Computed values

2H-AuAlO₂ (No. 194); SevenNet-0 (machine-learned potential); heat of formation -1.9 eV per atom
AgZn₂InSe₄ (No. 8); MACE-MPA-0 (machine-learned potential); heat of formation -0.5 eV per atom
Cu6InAuS4 (R-3); GGA-PBE (remark: doubtful: it includes the strain energy of another functional's geometry); heat of formation 0.1 eV per atom
Hf₃Nb₂C₅ (No. 139); PET-MAD-S 1.6 (machine-learned potential); heat of formation -1.0 eV per atom
ordered Mg₀.₂Cd₀.₈O (No. 160); GGA-PBE; heat of formation -1.3 eV per atom
Hf3ZrSe8 (C2/m); GGA-PBE (remark: doubtful: it includes the strain energy of another functional's geometry); heat of formation -1.2 eV per atom
Sr₂GdSb₂As₂ (No. 43); PBE+U; heat of formation -0.9 eV per atom
In₃GaSe₂S₂ (No. 156); PBE+D3(BJ); heat of formation -0.6 eV per atom
Hf₃GeO₈ (No. 25); MACE-MPA-0 (machine-learned potential); heat of formation -3.1 eV per atom
Rb2SnCl6 (Fm-3m); LDA; heat of formation -1.7 eV per atom; vs lab value: formation enthalpy = -1529 kJ/mol (single crystal, 298 K)
PbBi (No. 221); GGA-PBE; heat of formation 0.1 eV per atom
hexagonal Ce₃Al; PET-OMat-S (machine-learned potential); heat of formation -0.2 eV per atom; vs lab value: formation enthalpy = -110 kJ/mol, or -0.28 eV per atom (give or take 0.02, at 300 K, by direct isoperibol calorimetry)
ordered Ge₀.₅Si₂.₅N₄ (No. 216); GGA-PBEsol; heat of formation -1.0 eV per atom
ordered HgS₀.₈Se₀.₂ (No. 71); PET-MAD-S 1.6 (machine-learned potential); heat of formation -0.1 eV per atom
SiO₂ (silica) (No. 141); PBE+D3(BJ) (remark: doubtful: it includes the strain energy of another functional's geometry); heat of formation -2.7 eV per atom; vs lab value: SiO2 (low-quartz, P3121): formation enthalpy = -910.6 kJ/mol (298 K)
19H-SiC (P3m1); SCAN (remark: doubtful: it includes the strain energy of another functional's geometry); heat of formation -0.3 eV per atom; vs lab value: SiC (cubic, beta, F-43m): formation enthalpy = -65.3 kJ/mol (298.15 K)
zircon-type scandium arsenate; r²SCAN (remark: doubtful: it includes the strain energy of another functional's geometry); heat of formation -2.5 eV per atom
Sn₂TiS₃Se₃ (No. 156); MACE-MPA-0+D3(BJ) (machine-learned potential); heat of formation -0.7 eV per atom
ordered PbS₀.₄Se₀.₆ (No. 12); LDA (remark: doubtful: it includes the strain energy of another functional's geometry); heat of formation -0.5 eV per atom
Ti₂PtNiSi₄ (No. 6); SCAN (remark: doubtful: it includes the strain energy of another functional's geometry); heat of formation -0.6 eV per atom
PtFe₅ (No. 65); GGA-PBEsol (remark: doubtful: it includes the strain energy of another functional's geometry); heat of formation -0.1 eV per atom
In₃PAsSb (No. 156); revTPSS (remark: doubtful: it includes the strain energy of another functional's geometry); heat of formation -0.1 eV per atom
Zn2Ge (Fd-3m); PET-MAD-S 1.6 (machine-learned potential); heat of formation 0.2 eV per atom
GaTeCl, sheet; GGA-PBEsol; heat of formation -0.7 eV per atom